Simulation summary

## AlN (aluminum nitride)
GGA-PBEsol results
unit-cell parameter a: 3.113 Å
c-axis length: 4.982 Å
density: 3.256 g/cm³
average nearest-neighbor distance: 1.891 Å
shortest distance between aluminum and a neighbouring atom: 1.891 Å
experimental value: a = 3.114, c = 4.986 Å (2H), density = 3.3 g/cm³ (ceramic, 99% purity)

## WSTe, 2D sheet
HSE results
calculated electronic band gap: 1.7 eV

## HfTi4N5 (space group R-3m)
DFT-LDA results
electronic density of states near the Fermi level (within about 0.2 eV): 0.414 states/eV per atom

## NbWO5 (space group #107)
GGA-PBEsol results
density: 4.622 g/cm³
average nearest-neighbor distance: 1.873 Å
unit-cell parameter a: 5.241 Å
c-axis length: 9.330 Å
avg. NN distance at the Nb site (5 neighbors): 1.929 Å

## Zr3N4 (space group I-43d)
GGA-PBEsol results
remark: without LO-TO splitting
maximum zone-center phonon frequency (no LO-TO splitting): 764 cm⁻¹

## Zn2SSe (space group P3m1), -1.5% biaxial strain in the (0001) plane
GGA-PBE results
lowest zone-centre optic mode frequency (negative when imaginary): 55.95 cm⁻¹
mean electronic dielectric constant ε_∞: 6.487
n_avg (long-wavelength limit, mean over directions): 2.547

## Sc2RuBiO6 (space group R3)
GGA-PBE results
electronic density of states near the Fermi level (within about 0.2 eV): 0.454 states/eV per atom
degree of spin polarisation around E_F: -97.02 %
largest local magnetic moment (spin contribution): 0.754 μ_B

## ordered Si0.5Sn0.5 (space group #186)
HSEsol results
calculated lowest direct band-gap energy E_dir: 0.703 eV

## Si2N2O (space group Cmc21), -2% uniaxial strain along [100]
PET-OMat-S (machine-learned potential) results
V/N: 12 Å3/atom
experimental value: unstrained Si2N2O (Cmc21): volume = 11.76 Å³/atom (diffraction)

## AgSbNCl (space group #160)
rev-vdW-DF2 results
E_f: 0.1 eV atom⁻¹

## Sn3ZrS4Se4 (space group #164)
rev-vdW-DF2 results
calculated electronic band gap: 0.5 eV

## Ga4TeSe2S (space group #160), under uniaxial strain of -0.75% in the [11-20] direction
PBE+D3(BJ) results
unit-cell parameter a: 3.812 Å
c-axis length: 47.56 Å
density: 4.987 g/cm³
average nearest-neighbor distance: 2.463 Å
minimum first-shell coordination distance d_min of S: 2.406 Å
d_max from S to its first coordination shell: 2.415 Å